First-principles data

rock-salt MgS by r²SCAN0 → calculated smallest direct gap 5.997 eV
Mg3Zn5O8 in P3m1 by DFT (PBEsol) → calculated smallest direct gap 1.251 eV
MgZn5Se3Te3 in P3m1, +3.38% shear strain between [11-20] and [0001] by HSE06@PBE → calculated smallest direct gap 1.534 eV
ordered MoS0.5Se1.5 in P-6m2, no. 187, biaxially strained by -1.5% in the (0001) plane by SCAN → calculated smallest direct gap 1.162 eV
scandium niobium oxide ScNbO4 in P-4m2, no. 115 by GW (G₀W₀@LDA) → calculated smallest direct gap 3.362 eV [experimental value: ScNbO4 (monoclinic wolframite-type, P2/c): band gap = 4.8 eV (powder, UV-vis diffuse reflectance)]
InGa4AlSb6 in Cm, -3% biaxial strain in the (001) plane by DFT-LDA (remark: doubtful: the gap is so narrow that the bands may be crossed or inverted) → calculated smallest direct gap 0.044 eV
barium oxide BaO in P4/nmm, no. 129 by HSE06 hybrid DFT → calculated smallest direct gap 4.934 eV [experimental value: BaO (NaCl type, Fm-3m): smallest direct gap = 3.98 eV (single crystal, 2 K, direct gap at X point)]
TlGaS2 in I4/mcm, on the lattice of TlGaSe2 by GW (G₀W₀@PBE) → calculated smallest direct gap 1.656 eV [experimental value: unstrained TlGaS2 (monoclinic, C2/c): smallest direct gap = 2.62 eV (single crystal, low temperature, exciton peak plus estimated exciton binding energy, exciton absorption)]
ordered Sn0.125Ge0.125Si0.75 in P-42m, no. 111, +2.25% strain applied along the [110] axis by HSE06@PBE → calculated smallest direct gap 0.645 eV
strontium lanthanum indium oxide SrLaInO4 in I4mm, no. 107 by DFT-LDA → calculated smallest direct gap 3.615 eV
Ga2SiO5 in Pnma by DFT (PBE) → calculated smallest direct gap 3.259 eV
cesium barium tin iodide Cs2BaSnI6 in P4/m, no. 83 by DFT (PBE) → calculated smallest direct gap 1.613 eV
ordered Hf0.5Ti0.5O2 in Cmmm, no. 65 by PBE+U → calculated smallest direct gap 2.622 eV
Al4Sb3Bi in Cm by HSE06 hybrid DFT → calculated smallest direct gap 1.396 eV
Pb4As2S5Te2 in R-3m, no. 166, in the Pb4Sb2S5Te2 lattice by rev-vdW-DF2 → calculated smallest direct gap 0.322 eV
SnSiC2 in P3m1, -2.25% biaxial strain in the (0001) plane by PBEsol0 → calculated smallest direct gap 4.556 eV
ZrS2, sheet, -1.5% biaxial strain in its plane by DFT (PBE) → calculated smallest direct gap 1.207 eV
indium bromide InBr in Pm-3m, no. 221 by r2SCAN meta-GGA → calculated smallest direct gap 1.325 eV [experimental value: InBr (Cmcm): smallest direct gap = 2.33 eV (2 K, polarised reflection)]
YInGa2Al2P6 in Cm by GW (G₀W₀@PBE) → calculated smallest direct gap 1.990 eV
ordered Hf0.5Zr0.5O2 in Pc, no. 7, biaxially strained by +2.25% in the (010) plane by GLLB-SC → calculated smallest direct gap 6.936 eV
AuCu3OS in R3m by HSE06 hybrid DFT → calculated smallest direct gap 2.471 eV
BiGaSe2Te in R3m, no. 160 by DFT (PBEsol) (remark: doubtful: the gap is so narrow that the bands may be crossed or inverted) → calculated smallest direct gap 0.717 eV
ordered Cd0.5Zn0.5S in R3m, no. 160, uniaxial strain ∥ [0001]: -2.4%, transverse dimensions constant by r2SCAN meta-GGA → calculated smallest direct gap 1.927 eV
cadmium mercury telluride Cd2HgTe3 in I-4m2, no. 119 by HSE06@PBE → calculated smallest direct gap 0.884 eV